[PBEsol] ordered Mg0.4Cd0.6S0.4Se0.6(010) surface [Cm], 8.4 Å film: theoretical smallest direct gap = 2.019 eV
[mBJ] NaHF2 [R-3m]: theoretical widest gap near the Fermi level = 12.70 eV, theoretical gap between filled and empty levels = 12.70 eV
[r2SCAN] BaSrRhO3 [C2/m], S substituting for O (site 2 of 3), 1 in 18: substitution energy = 2.15 eV
[PET-MAD-S 1.6 (machine-learned potential)] ordered AgInTe0.5S1.5 [C2]: shear modulus (Hill average) = 12.43 GPa, Young's modulus (Hill average) = 34.35 GPa, highest zone-centre vibration of the computed cell = 301.5 cm⁻¹, energy of mixing from AgInTe2 and AgInS2 in the I-42d structure = 16.50 meV/atom, Poisson's ratio (Hill average) = 0.382, longitudinal speed of sound in a polycrystal = 3.531 km/s
[HSE06] Ti3Pt4Si4 [Immm]: volume = 15.0 Å³/atom
[HSE06] alpha-PbO2-type SnO2, Si substituting for O, 1 in 16 (remark: doubtful): theoretical widest gap near the Fermi level = 1.217 eV; vs measured: SnO2 (Pbcn): band gap 3.74 eV (film, optical transmission)
[r2SCAN] Hf3TaRu2 [P4/mmm], Na substituting for Hf (13-fold site), 1 in 12: density of states within about 0.4 eV of the Fermi level = 0.584 states/eV per atom
[r²SCAN+SOC] BaCu4P2 [R-3m]: volume = 16.6 Å³/atom
[PBEsol] VNi2Zn [P4/mmm], Al substituting for Zn, 1 in 8: density of states within about 0.4 eV of the Fermi level = 0.717 states/eV per atom
[r²SCAN+D3(BJ)] HgGa2S2Se2 [C2], neutral Li in an interstitial position, 35-atom cell: theoretical widest gap near the Fermi level = 1.646 eV, theoretical gap between filled and empty levels = 0.000 eV
[r2SCAN] Ta3W2Al6 [Cmmm]: volume = 15.9 Å³/atom
[optB86b-vdW+SOC] FeIr3 [Pm-3m] (remark: doubtful): largest spin moment on one atom = 0.690 μB
[PBE0] In5GaP6 [P3m1]: theoretical widest gap near the Fermi level = 1.964 eV, theoretical gap between filled and empty levels = 1.964 eV
[r²SCAN+SOC] PdPtGe [P63mc]: density of states within about 0.2 eV of the Fermi level = 0.317 states/eV per atom
[PBEsol] CrBO4 [I-4], (100) surface, 4.6 Å film: surface energy = 0.49 J/m2
[optPBE-vdW] ordered BaMo0.5W2.5Se3 [Pm]: energy of mixing from BaMo3Se3 and BaW3Se3 in the P63/m structure = -0.992 meV/atom